| Crystal | Symmetry | Case | Functional | Remark | Formation energy per atom [eV/atom] | expt. |
|---|---|---|---|---|---|---|
| Janus PtSSe | - | - | MACE-MPA-0 (machine-learned potential) | doubtful: it includes the strain energy of another functional's geometry | -0.31 | - |
| NbS2Cl2 | C2/m | sheet, 1 layer | LDA | doubtful: it includes the strain energy of another functional's geometry | -1.22 | - |
| FeTeS | Pmn2$_1$ | - | SevenNet-l3i5 (machine-learned potential) | - | -0.29 | - |
| L12 Au$_3$Ag | Pm-3m | - | optB86b-vdW | doubtful: it includes the strain energy of another functional's geometry | -0.05 | - |
| ordered Sn$_{0.5}$Ge$_{0.25}$Si$_{0.25}$ | R3m | - | AM05 | doubtful: it includes the strain energy of another functional's geometry | 0.18 | - |
| NbP | I41md | - | PBEsol | doubtful: it includes the strain energy of another functional's geometry | -1.11 | - |
| Hf3Nb5C7N | Amm2 | - | PET-MAD-S 1.6 (machine-learned potential) | - | -0.97 | - |
| TiGeSi$_2$O$_8$ | C2 | - | PBEsol | - | -2.57 | - |
| alpha-lithium aluminium oxide | - | - | PBE | - | -2.74 | LiAlO2 (phase not stated): formation enthalpy = -1188.7 kJ/mol (298 K) |
| In$_5$Al$_2$As$_5$Sb$_2$ | R3m | - | r2SCAN | - | -0.36 | - |
| ordered Sb$_2$Se$_{1.5}$Te$_{1.5}$ | Cm | - | PBEsol | - | -0.01 | - |
| ordered Ti$_{0.5}$Zr$_{0.5}$O$_2$ | P2$_1$/c | - | r2SCAN | doubtful: it includes the strain energy of another functional's geometry | -3.51 | ZrTiO4 (alloy, Pbcn): formation enthalpy = -2024 kJ/mol (298.15 K, oxide-melt solution calorimetry) |
| LuScTaNbO$_8$ | P2 | - | SevenNet-0 (machine-learned potential) | - | -3.19 | - |
| SnCSi$_{10}$ | Cm | - | AM05 | doubtful: it includes the strain energy of another functional's geometry | 0.20 | - |
| CaCo$_2$O$_4$ | Cmcm | - | PW91 | doubtful: it includes the strain energy of another functional's geometry | -1.58 | - |
| Ta$_3$Mo$_2$ | Fmmm | - | PBEsol | - | -0.06 | - |
| Pb$_2$ZrHfO$_6$ | R3m | - | PBEsol | doubtful: it includes the strain energy of another functional's geometry | -2.62 | - |
| K$_3$Mg$_2$CdF$_9$ | P-3m1 | - | MS2 | doubtful: it includes the strain energy of another functional's geometry | -2.93 | - |
| calcium iridate (CaIrO$_3$) | Cmcm | - | PBE | - | -1.69 | - |
| Mg$_4$AlInB$_{12}$ | Immm | - | PET-OMAD-S (machine-learned potential) | - | 0.01 | - |
| Ga$_2$PBr | - | two-dimensional crystal | SevenNet-l3i5 (machine-learned potential) | - | -0.35 | - |
| SnGeSe2 | P21/m | sheet, 1 layer | LDA | - | -0.22 | - |
| Ir2PdCuB2 | Cc | - | PBE | - | -0.24 | - |
| Ag2In5 | C2/m | - | r2SCAN | - | 0.04 | - |
| SnSi$_2$GeO$_8$ | C2 | - | MACE-MPA-0 (machine-learned potential) | - | -2.30 | - |
| chalcopyrite silver selenogallate | I-42d | - | SevenNet-0 (machine-learned potential) | - | -0.46 | formation enthalpy = -239.4 kJ/mol (298 K, EMF) |
| Sn$_3$PbSSe$_2$Te | Pmmm | - | LDA | - | -0.39 | - |
| Ta$_2$WMo$_2$ | Cm | - | PBE | - | -0.09 | - |
| PtS2 | P-3m1 | sheet, 1 layer | r2SCAN+rVV10 | doubtful: it includes the strain energy of another functional's geometry | -0.44 | - |
| Nb2Co2NiPtSi4 | C222 | - | MACE-MPA-0 (machine-learned potential) | - | -0.55 | - |
| W$_2$Mo$_2$S$_7$Se | Pm | two-dimensional crystal, 1 layer | r2SCAN | doubtful: it includes the strain energy of another functional's geometry | -0.90 | - |
| TaNbAsP | Pc | - | PET-MAD-S 1.6 (machine-learned potential) | - | -0.87 | - |